C3H6N4O5 (P21/c): calculated and measured properties

Volume. Calculations give 8.74 Å³/atom with r2SCAN+rVV10. Measurements give 9.17 Å³/atom (103 K, diffraction).